{"formula": "Ti2CrN3", "sg": "#139", "xc": "PBEsol+DMFT", "computed band gap E_g [eV]": 0.00}
{"formula": "ordered TaSnS3Te0.5Se0.5", "sg": "#8", "xc": "HSE", "computed band gap E_g [eV]": 0.00}
{"formula": "CaBNO5", "sg": "#152", "xc": "LAK", "computed band gap E_g [eV]": 3.88}
{"formula": "C20H14N4", "sg": "#2", "xc": "evGW0@PBEsol", "computed band gap E_g [eV]": 3.94}
{"formula": "zirconium dioxide", "sg": "#29", "case": "sheared by +1.5% between the [010] and [100] axes", "xc": "HSE", "computed band gap E_g [eV]": 5.54, "experiment": "unstrained ZrO2 (phase not stated): band gap 5.8 eV (indirect)"}
{"formula": "AuVF6", "sg": "#148", "xc": "GGA-PBEsol", "computed band gap E_g [eV]": 0.60}
{"formula": "ordered LaAs0.5Sb0.375P0.125", "sg": "#139", "case": "[001] axis strained by +4.5%, remaining dimensions unchanged", "xc": "r²SCAN", "computed band gap E_g [eV]": 0.00}
{"formula": "NbS2", "sg": "R3m", "xc": "HSE06+D3(BJ)", "computed band gap E_g [eV]": 0.00, "experiment": "NbS2 (phase not stated): band gap 0 eV (a metal, no gap)"}
{"formula": "NbVMo4", "sg": "#11", "case": "ε_biax = +2.4% in the (001) plane, all other strains zero", "xc": "GGA-PBEsol", "computed band gap E_g [eV]": 0.00}
{"formula": "ordered Mg0.5Zn0.5O", "sg": "#156", "xc": "PBE0@PBE", "computed band gap E_g [eV]": 4.36, "experiment": "Mg0.5Zn0.5O (alloy, P63mc): band gap 4.5 eV (film)"}
{"formula": "LiSb3O4F2", "sg": "#38", "xc": "HSE", "computed band gap E_g [eV]": 3.69}
{"formula": "K8NaLi3As4", "sg": "Imm2", "case": "on the lattice of K8NaLi3P4", "xc": "GW (G0W0@r²SCAN)", "computed band gap E_g [eV]": 1.22}